Computed values

We ran MACE-MPA-0 (machine-learned potential) on BaSrTa2O6 [Amm2] and found that its bulk modulus B is 121 GPa.

When zincblende ZrC is calculated with DFT (LDA), the bulk modulus B is 161 GPa. Experimentally, ZrC (NaCl type, Fm-3m) has a bulk modulus of 227.9 GPa.

We ran MACE-MPA-0 (machine-learned potential) on Ni3HgC [#221] and found that its bulk modulus B is 178 GPa.

We ran DFT (LDA) on ordered PbS0.5Se0.5 [#166] and found that its bulk modulus B is 63 GPa.

We ran WC on Ba [#229] and found that its bulk modulus B is 9 GPa. Experimentally, it has a bulk modulus of 9.3 GPa (quoted experiment).

We ran PET-OMAD-S (machine-learned potential) on GaBAs2 [#156] and found that its bulk modulus B is 89 GPa.

We ran PET-OMat-S (machine-learned potential) on Mg2SSe [P3m1] and found that its bulk modulus B is 49 GPa.

When B2 AlRu (fixed TiRu cell) is calculated with PET-MAD-S 1.6 (machine-learned potential), the bulk modulus B is 142 GPa. Measurements on unstrained AlRu (Pm-3m) find a bulk modulus of 208 GPa.

We ran MACE-MPA-0 (machine-learned potential) on Ba2SbNbO6 [#123] and found that its bulk modulus B is 105 GPa.

When galena (PbS) [Fm-3m] is calculated with r2SCAN+rVV10, the bulk modulus B is 61 GPa. As measured, it has a bulk modulus of 51 GPa (alpha, rock salt (B1), angle-dispersive powder XRD in DAC).

When Pd4Ni3 [#166] is calculated with MACE-MPA-0 (machine-learned potential), the bulk modulus B is 170 GPa.

When ordered Hf0.5Ti0.5N [#187] is calculated with PET-OMat-S (machine-learned potential), the bulk modulus B is 243 GPa.